Simulation summary

the copper molybdenum fluoride CuMoF6 (space group R-3, #148) was studied in HSE06 (remark: doubtful), where its net magnetic moment μ equals 0.12 μ_B/atom.
Within PBEsol, the zirconium nickel antimonide ZrNi4Sb (space group F-43m, #216) ((001) in-plane biaxial strain of -1.2%) is found to have a net magnetic moment μ of 0.16 μ_B/atom.
CoPd2 intermetallic (space group Cmcm, #63) (up-up-down-down antiferromagnetic order) was studied in LDA, where its net magnetic moment μ equals 0.00 μ_B/atom.
Within r²SCAN, CrPd6Zn intermetallic (space group P4/mmm, #123) (parallel spin alignment) is found to have a net magnetic moment μ of 0.29 μ_B/atom.
Within BEEF-vdW, CrCu5 intermetallic (space group Cm, #8) is found to have a net magnetic moment μ of 0.00 μ_B/atom.
Within revTPSS, the lead iron chloride PbFe2Cl6 (space group P-31m, #162) is found to have a net magnetic moment μ of 0.89 μ_B/atom.
Within r²SCAN, the manganese cobalt silicide Mn2Co3Si (space group Cmmm, #65) is found to have a net magnetic moment μ of 1.55 μ_B/atom.
Co3Ni2AgIn2 (space group R3m) was studied in optB88-vdW, where its net magnetic moment μ equals 0.58 μ_B/atom.
WFe3Ni4 (space group I4/mmm) was studied in PBEsol, where its net magnetic moment μ equals 0.88 μ_B/atom.
Within HSE06, Pt3PdCo4 intermetallic (space group P4mm, #99) is found to have a net magnetic moment μ of 1.22 μ_B/atom.
Within MVS, the chromium nitride CrN (space group I4/mmm, #139) ((110) in-plane biaxial strain of -2%) is found to have a net magnetic moment μ of 0.00 μ_B/atom.
Within PBEsol, Fe3Ni4 intermetallic (space group R3, #146) is found to have a net magnetic moment μ of 1.47 μ_B/atom.
Within vdW-DF2, Co3PdPt2 intermetallic (space group Amm2, #38) (ferromagnetic) is found to have a net magnetic moment μ of 1.10 μ_B/atom.
PdF2-type NiF2 (space group Pa-3, #205) (parallel spin alignment) was studied in DD-RSH-CAM, where its net magnetic moment μ equals 0.67 μ_B/atom.
FeCo4Sn5 intermetallic (space group P4/mmm, #123) was studied in MGGAC, where its net magnetic moment μ equals 0.46 μ_B/atom.
Within HSEsol, Ni3Pd3Ga2 intermetallic (space group Pmmm, #47) is found to have a net magnetic moment μ of 0.26 μ_B/atom.
Within r²SCAN, the chromium mercury telluride CrHgTe4 (space group P2/m, #10) is found to have a net magnetic moment μ of 0.00 μ_B/atom.
the chromium cobalt germanide CrCoGe (space group P63/mmc, #194) was studied in WC, where its net magnetic moment μ equals 0.74 μ_B/atom.
Within PBEsol, V2KS2O (space group P4/mmm, #123) ((001) in-plane biaxial strain of +1.6%) is found to have a net magnetic moment μ of 0.00 μ_B/atom.
Within TM, the hafnium zirconium vanadium telluride HfZr2VTe8 (space group P2/m, #10) is found to have a net magnetic moment μ of 0.12 μ_B/atom.
Within r²SCAN, the ruthenium gallium chloride RuGaCl6 (space group R-3, #148) (+3% biaxial strain in (0001), no Poisson relaxation) is found to have a net magnetic moment μ of 0.12 μ_B/atom.
Within PBEsol, the gadolinium molybdenum oxide Gd2Mo2O7 (space group C2/m, #12) is found to have a net magnetic moment μ of 1.26 μ_B/atom. Measurements on Gd2Mo2O7 (cubic pyrochlore, Fd-3m) find a saturation moment per atom of 1.436 μB (powder, 2.5 K, magnetisation).
CoRuNi2Cu8 intermetallic (space group I4/mmm, #139) was studied in optB88-vdW, where its net magnetic moment μ equals 0.22 μ_B/atom.
Within r²SCAN, LiCr2IO6 (space group R3) is found to have a net magnetic moment μ of 0.00 μ_B/atom.